First-principles data

Q: What does r2SCAN give for In6As5Sb (P3m1, no. 156)?
A: The single-crystal elastic constant C44 is 23.72 GPa, the VRH Poisson's ratio is 0.292, the empirical Vickers hardness estimate is 3.977 GPa, the polycrystalline longitudinal elastic wave velocity v_l is 4.021 km/s, the transverse wave speed c_T in a polycrystalline solid is 2.181 km/s and the Debye temperature (elastic) is 234.2 K.

Task: estimate the PBEsol result for Mg2ScCd (I4/mmm).
Answer: electronic density of states near the Fermi level (within about 0.2 eV) 0.483 states/eV per atom

Task: estimate the PBEsol result for scandium gallium phosphide (Sc5GaP6) (P4/mmm, no. 123).
Answer: electronic density of states near the Fermi level (within about 0.4 eV) 0.239 states/eV per atom

Q: What does AM05 give for ordered ScCu2Si0.5Ge0.5C (Amm2, no. 38)?
A: The electronic density of states near the Fermi level (within about 0.2 eV) is 0.418 states/eV per atom.

Task: estimate the HSE06 result for Cu2GeSe3 (Cmc21) (-1.5% biaxial strain in the (010) plane).
Answer: mean atomic volume 21.5 Å3/atom
As measured, unstrained Cu2GeSe3 (Cc) has a volume of 21.48 Å³/atom (293 K, diffraction).

Task: estimate the r²SCAN+rVV10 result for lanthanum lutetium aluminum oxide (LaLuAl2O6) (Imm2, no. 44).
Answer: mean atomic volume 10.4 Å3/atom

Task: estimate the vdW-DF-cx result for calcium silver telluride (CaAgTe2) (P4/mmm, no. 123).
Answer: mean atomic volume 28.3 Å3/atom

Q: What does HSE06 give for YTaN2O (P4mm, no. 99) (at 2.5 GPa)?
A: The volume change is -5.777 %.

Task: estimate the r²SCAN+SOC result for Zr3Ga2 (P4/mbm).
Answer: electronic density of states near the Fermi level (within about 0.2 eV) 1.052 states/eV per atom

Task: estimate the LDA result for cesium calcium cadmium sulfide (Cs2CaCd2S4) (C2/m, no. 12).
Answer: directionally averaged hole effective mass (harmonic mean) 0.685 mₑ

Task: estimate the PET-OMat-S (machine-learned potential) result for CCrMo (P3m1).
Answer: polycrystalline shear modulus in the Voigt-Reuss-Hill approximation 114.5 GPa, aggregate Young's modulus Y (VRH) 295.8 GPa, single-crystal elastic constant C11 429.3 GPa, single-crystal elastic constant C12 119.6 GPa, single-crystal elastic constant C13 158.6 GPa and single-crystal elastic constant C33 402.8 GPa

Q: What does TASK give for potassium magnesium bismuth chloride (KMgBiCl6) (P312, no. 149) (at 3 GPa)?
A: The directionally averaged hole effective mass (harmonic mean) is 3.115 mₑ.

Q: What does WC give for GaAl4N2As3 (I-4m2, no. 119) (remark: doubtful: it includes the strain energy of another functional's geometry)?
A: The ΔE_f is -0.51 eV atom⁻¹.

Task: estimate the HSE06 result for gallium(II) bromide (Cm, no. 8) (in the GaI2 lattice).
Answer: theoretical band gap E_g 4.42 eV

Task: estimate the PET-OMat-S (machine-learned potential) result for Li2Lu2Pd2SnSi (R3m).
Answer: polycrystalline shear modulus in the Voigt-Reuss-Hill approximation 42.23 GPa, aggregate Young's modulus Y (VRH) 110.0 GPa, single-crystal elastic constant C11 162.0 GPa, single-crystal elastic constant C12 66.50 GPa, single-crystal elastic constant C13 49.07 GPa and single-crystal elastic constant C33 182.9 GPa

Q: What does HSE06+D3(BJ) give for V3Te4Se2 (P3m1)?
A: The mean atomic volume is 22.5 Å3/atom.

Q: What does r2SCAN give for the W-Rh-Co-Al compound W2Rh2CoAl5 (P-1, no. 2) (ordered, space group P-1)?
A: The mean atomic volume is 13.8 Å3/atom.

Q: What does r2SCAN give for hafnium titanium phosphide (HfTiP) (P-62m, no. 189) (uniaxial strain ε = +0.5% along [11-20])?
A: The 589 nm reflectivity is 61.58 %, the 589 nm refractive index is 3.052, the k (589 nm) is 3.919, the 193 nm refractive index is 2.316 and the k (193 nm) is 2.020.

Task: estimate the HSE06+D3 result for n-butane (C4H10) (remark: doubtful).
Answer: effective mass of electrons 1.95 mₑ

Q: What does HSE06 give for the Mn-Au-Sn compound MnAu14Sn (P4/mmm, no. 123)?
A: The theoretical band gap E_g is 0.00 eV.

Q: What does PBEsol+D3(BJ) give for LaAsSb (P4/nmm, no. 129)?
A: The theoretical band gap E_g is 0.00 eV.

Task: estimate the r2SCAN result for erbium cobalt carbide (ErCoC) (P42/mmc, no. 131).
Answer: theoretical band gap E_g 0.00 eV

Task: estimate the PET-OMat-S (machine-learned potential) result for cesium palladium sulfide (Cs2PdS2) (Cmc21, no. 36) ((100) biaxial strain, ε = -2.4%).
Answer: strain-induced change in total energy 7.064 meV atom⁻¹ and average of the two in-plane principal stresses (tension taken as positive) -1.598 GPa

Task: estimate the PBEsol result for stannic oxide (P21/c, no. 14).
Answer: effective mass of electrons 0.21 mₑ
In the lab, SnO2 (P42/mnm) shows an electron mass of 0.3 m_e (density-of-states).

Q: What does PBEsol give for the Fe-Pt-Pd compound Fe3Pt2Pd5 (P4/mmm, no. 123)?
A: The electronic density of states near the Fermi level (within about 0.2 eV) is 0.892 states/eV per atom, the spin polarisation of the electronic states near the Fermi level is -32.34 % and the maximum local spin moment is 3.006 Bohr magnetons.

Q: What does vdW-DF-cx give for copper zinc oxide (CuZnO2) (P3m1, no. 156)?
A: The mean atomic volume is 11.7 Å3/atom.

Q: What does r2SCAN give for Al4ZrTi2O12 (R-3) (+3% uniaxial strain along [11-20], other dimensions held) (remark: doubtful)?
A: The directionally averaged hole effective mass (harmonic mean) is 1.413 mₑ.

Q: What does r2SCAN give for ordered GaP0.4As0.2Sb0.4 (I-4m2, no. 119)?
A: The ρ is 5.051 g cm⁻³, the ⟨d_NN⟩ is 2.476 angstrom, the lattice constant a is 4.081 angstrom, the c is 28.78 angstrom and the average of the 4 shortest interatomic distances from the Ga site is 2.500 angstrom.

Task: estimate the PBEsol result for iron cobalt boride (FeCoB2) (Amm2, no. 38) ((100) biaxial strain, ε = +1%).
Answer: mean atomic volume 7.8 Å3/atom

Q: What does r²SCAN+D3(BJ) give for ordered Ta0.5Nb0.5S2 (P2/m, no. 10)?
A: The 193 nm refractive index is 2.430 and the k (193 nm) is 2.027.

Task: estimate the HSEsol result for the Ir-Pt-Ni compound Ir4PtNi (Pm, no. 6).
Answer: electronic density of states near the Fermi level (within about 0.4 eV) 0.711 states/eV per atom, spin polarisation of the electronic states near the Fermi level 0.55 % and maximum local spin moment 1.353 Bohr magnetons

Q: What does HSE06 give for HfRhGe (Pnma)?
A: The theoretical band gap E_g is 0.00 eV.